Calculated properties

compound & space group & system & functional & work function Φ [eV] & expt. \\
\hline
Co$_{2}$GaSn & Fm-3m & (210) slab & r2SCAN & 4.40 & - \\
FeCuAl & P4/nmm & (110) surface & r2SCAN & 4.78 & - \\
α-niobium subcarbide & Pnma & (301) slab & r2SCAN & 4.22 & - \\
Fe$_{4}$GaMn & P-1 & (100) slab & r2SCAN & 4.60 & - \\
calcium tetraboride & P4/mbm & (101) slab & r2SCAN & 4.05 & - \\
NiP$_{2}$Th$_{2}$ & P6$_{3}$/mmc & (10-12) slab, spin-paired calculation & r2SCAN & 2.88 & - \\
Ru$_{4}$SiV$_{3}$ & R-3m & (11-26) slab & r2SCAN & 4.08 & - \\
CaPdSb & Pnma & (210) surface & r²SCAN+rVV10 & 4.10 & - \\
Ta5B6 & Cmmm & (111) surface & r2SCAN & 4.33 & - \\
dichromium boride & I4/mcm & (211) slab, spin-paired calculation & r2SCAN & 4.91 & Cr2B (phase not stated): work function = 2.58 eV (298 K) \\
CuTi5S10 & P-1 & (01-1) surface & r2SCAN & 5.12 & - \\
Mn2Pd3Sn & C2/m & (010) surface & r2SCAN & 4.42 & - \\
CdNY$_{3}$ & Imma & (130) slab & r2SCAN & 2.92 & - \\
BeFePt$_{2}$ & I4/mmm & (213) slab & r2SCAN & 4.91 & - \\
CrN$_{3}$Sr$_{3}$ & P6$_{3}$/m & (10-12) slab, spin-paired calculation & r2SCAN & 2.36 & - \\
GaMnNi$_{3}$ & C2/c & (100) slab & r2SCAN & 4.74 & - \\
ScIr2Si2 & I4/mmm & (103) surface & r2SCAN & 4.65 & - \\
NdTh & R-3m & (01-12) slab & r2SCAN & 3.50 & - \\
Au$_{2}$Ni$_{4}$Si$_{7}$ & C2/m & (010) slab, spin-paired calculation & r2SCAN & 4.92 & - \\
Au$_{2}$Y$_{5}$ & C2/c & (312) slab & r2SCAN & 3.19 & - \\
Sn4S5 & I4/m & (110) surface & r2SCAN & 4.88 & - \\
Hf$_{5}$Sb$_{3}$Zn & P6$_{3}$/mcm & (11-22) slab & r2SCAN & 3.95 & - \\
KSbO3-type Bi$_{3}$Ir$_{3}$O$_{11}$ & - & (100) slab & r2SCAN & 4.57 & - \\
Ir$_{4}$Mn & I4/m & (231) slab & PBEsol & 5.04 & - \\
OsSb$_{5}$Ti$_{10}$ & I422 & (210) slab & r2SCAN & 4.08 & - \\
UZr3Tc4 & Pmmm & (111) surface & r2SCAN & 3.68 & - \\
zinc-blende GaBi & F-43m & (110) surface & r²SCAN+D4 & 4.13 & - \\
CrGa$_{4}$ & Pnnm & (001) slab & r2SCAN & 4.46 & - \\
Ho$_{2}$Th & Immm & (031) slab & r2SCAN & 3.64 & - \\
Ta2Cr2C3 & C2/m & (201) surface & r2SCAN & 3.87 & - \\
Pt$_{2}$Si$_{3}$ & P6$_{3}$/mmc & (10-10) slab & PBEsol & 4.84 & - \\
MnP-type iridium monosilicide & Pnma & (011) slab & r2SCAN & 4.82 & IrSi (Pnma): work function = 5.08 eV (photoemission in UHV) \\